Simulation summary

r2SCAN meta-GGA gives La₅Ge₂As in I4/mcm a size of the As NMR quadrupolar coupling CQ of 3.83 MHz and a position of the highest-frequency peak in the arsenic NQR spectrum of 1.91 MHz. r2SCAN meta-GGA gives Y₃BS₂ in Fddd an interband contribution to ε2 at 0.5 eV of 27, an interband contribution to ε2 at 0.75 eV of 19, an interband contribution to ε2 at 1 eV of 15, an interband contribution to ε2 at 1.25 eV of 13, an interband contribution to ε2 at 1.5 eV of 11 and an interband contribution to ε2 at 2 eV of 7.5. r2SCAN meta-GGA predicts that Ca₂Ta₂O₆F in Fd3̄m has a Ca-3d N(EF) per eV per Ca atom of 0.032, a Ta-5d N(EF) per eV per Ta atom of 0.59, an O-2p N(EF) per eV per O atom of 0.033 and a F-2p N(EF) per eV per F atom of 0.004. r2SCAN meta-GGA gives CaZnAl3 in I4mm a plasma energy ħω_p of 4.85 eV, a r.m.s. Fermi speed of 8.98 ×10⁵ m/s, a λ × ρ0 of 20.7 ×10⁻¹⁶ Ω m², a smallest principal plasma frequency of 2.54 eV, a largest principal value of ωp of 5.66 eV and a figure of merit ρλ along the optimal transport axis of 15.5 ×10⁻¹⁶ Ω m². r2SCAN meta-GGA gives Mg₃Pd₂AuIn₃ in P6̄2m an incompressibility of 86 GPa. r2SCAN meta-GGA gives LaPd₃Au₂ in P6/mmm a density of states at the Fermi energy including spin-orbit interaction of 0.35 per eV per atom. r2SCAN meta-GGA predicts that SrTiO₃ (strontium titanate) in P6₃/mmc has an atomic volume of 12.3 A^3/atom. Measurements on SrTiO3 (Pm-3m) find a volume of 11.91 Å³/atom (diffraction). r2SCAN meta-GGA predicts that Rb₂NaNbOF₅ in I4mm has an electron band mass of 20.00 m₀. r2SCAN+U+rVV10 shifted to the HSE06 gap predicts that C₂H₁₀MoN₂O₁₀S₂ in C2/c has a long-wavelength index of refraction of 1.75, an electronic contribution to the dielectric constant of 3.06, a RI at 589 nm of 1.78, a birefringence in the long-wavelength limit of 0.094, a birefringence value (Δn) at λ = 589 nm of 0.104 and an Abbe coefficient of 36. r2SCAN+rVV10 gives CsCeS₂Cl in P2₁/m a main component Vzz of the EFG tensor at Cl of 3.27 ×10²¹ V/m², an asymmetry parameter η of the Cl EFG tensor of 0.76, a size of the Cl NMR quadrupolar coupling CQ of 6.46 MHz and a position of the highest-frequency peak in the chlorine NQR spectrum of 3.53 MHz. r2SCAN meta-GGA gives LaRuZn₁₁ in C2/m a nearest-neighbour bond length d(Ru–Zn) of 2.54 angstrom, a shortest Zn–Zn bond length of 2.54 angstrom and a nearest-neighbour bond length d(La–Zn) of 3.20 angstrom. r2SCAN meta-GGA gives Sc₃Au₄Ga₂ in C2/m a density of states at the Fermi energy including spin-orbit interaction of 0.43 per eV per atom. r2SCAN meta-GGA gives MgCoRuP₂ in I4̄m2 a bulk resistivity times mean free path along the axis where the product is largest of 19.3 ×10⁻¹⁶ Ω m². r2SCAN meta-GGA gives Pd₈Sb₂Te in C2/m a Te 5s electron count per atom (filled states) of 1.7, a Te 5s-band center vs. EF (occupied states) of -12.76 eV, a Te 5p electron count per atom (filled states) of 4.0 and a Te 5p-band center vs. EF (occupied states) of -5.10 eV. r2SCAN+U predicts that Li₃FeIrO₅ in P1̄ has an atomic volume of 9.0 A^3/atom. r2SCAN meta-GGA gives Sr₂In₃Ga in Cm an interband contribution to ε2 at 0.5 eV of 30, an interband contribution to ε2 at 0.75 eV of 28, an interband contribution to ε2 at 1 eV of 30, an interband contribution to ε2 at 1.25 eV of 26, an interband contribution to ε2 at 1.5 eV of 26 and an interband contribution to ε2 at 2 eV of 32.